Task: estimate the r2SCAN meta-GGA result for MgIn2 (space group I4/mmm, #139) (+4.5% uniaxial strain along [110]).
Answer: cell volume per atom 24.1 A^3/atom

Q: What does DFT (PBEsol) give for SrLa2TiO6 (space group R-3, #148) (on the lattice of SrLa2SnO6)?
A: The bulk elastic modulus is 73 GPa.

Task: estimate the MACE-MPA-0 (machine-learned potential) result for LuTaO4 (lutetium orthotantalate) (space group Cmc2_1, #36).
Answer: bulk elastic modulus 134 GPa

Q: What does r2SCAN meta-GGA give for Fe7Pt (space group Pmmm, #47)?
A: The cell volume per atom is 12.4 A^3/atom.

Q: What does r2SCAN meta-GGA give for ordered KCd0.5Zn0.5F3 (space group Fm-3m, #225)?
A: The cell volume per atom is 15.0 A^3/atom.

Task: estimate the MACE-MPA-0 (machine-learned potential) result for BaAg2SnSSe3 (space group Cm, #8).
Answer: cell volume per atom 28.0 A^3/atom

Task: estimate the PET-OMat-S (machine-learned potential) result for Ni2SiO4 (dinickel orthosilicate) (space group Fd-3m, #227) (-0.5% uniaxial strain along [111]).
Answer: cell volume per atom 9.5 A^3/atom
When unstrained Ni2SiO4 (Fd-3m) is measured, the volume is 9.30 Å³/atom (296 K, diffraction).

Q: What does HSE06 hybrid DFT give for Bi2FeAlO6 (space group P4/mmm, #123)?
A: The total magnetic moment per atom is 0.50 μB per atom.

Q: What does PET-OMat-S (machine-learned potential) give for Pt7Co4 (space group P-1, #2) (remark: without LO-TO splitting)?
A: The highest phonon wavenumber at q = 0 (without LO–TO splitting) is 200 cm⁻¹.

Task: estimate the HSE06 hybrid DFT result for La8As2Te4SeS (space group C2/m).
Answer: calculated band-gap energy 0.00 eV

Q: What does r2SCAN meta-GGA give for NaCd2InS4 (space group Fmm2)?
A: The strong-absorption onset (α = 10 μm⁻¹) is 3.195 eV, the reflectance at 589 nm is 18.89 %, the 589 nm refractive index is 2.536, the extinction coefficient at 589 nm is 0.059, the 193 nm refractive index is 2.062 and the extinction coefficient at 193 nm is 1.351.

Q: What does r2SCAN meta-GGA give for Sn2Pb7Si (space group Cm)?
A: The theoretical density is 7.503 g/cm3, the mean NN distance is 2.851 angstrom, the lattice parameter a is 24.74 angstrom, the lattice constant b is 4.735 angstrom, the unit-cell edge length c is 6.736 angstrom and the β (conventional cell) is 105.7 °.

Task: estimate the PET-MAD-S 1.6 (machine-learned potential) result for ScCuGa2 (space group Cmcm) (remark: without LO-TO splitting).
Answer: highest phonon wavenumber at q = 0 (without LO–TO splitting) 249 cm⁻¹

Task: estimate the DFT-LDA result for Cu2SiTe3 (space group Cm, #8) (Cm order) (remark: doubtful: it includes the strain energy of another functional's geometry).
Answer: relative energy vs. Cc ordering 66.76 meV atom⁻¹

Q: What does MS0 give for Mn3Se4 (space group P6_3/m, #176) (spins ferromagnetic)?
A: The total magnetic moment per atom is 1.86 μB per atom.

Task: estimate the DFT (PBEsol) result for LaNiSn2 (space group Cmcm, #63).
Answer: electronic density of states near the Fermi level (within about 0.2 eV) 0.478 states/eV per atom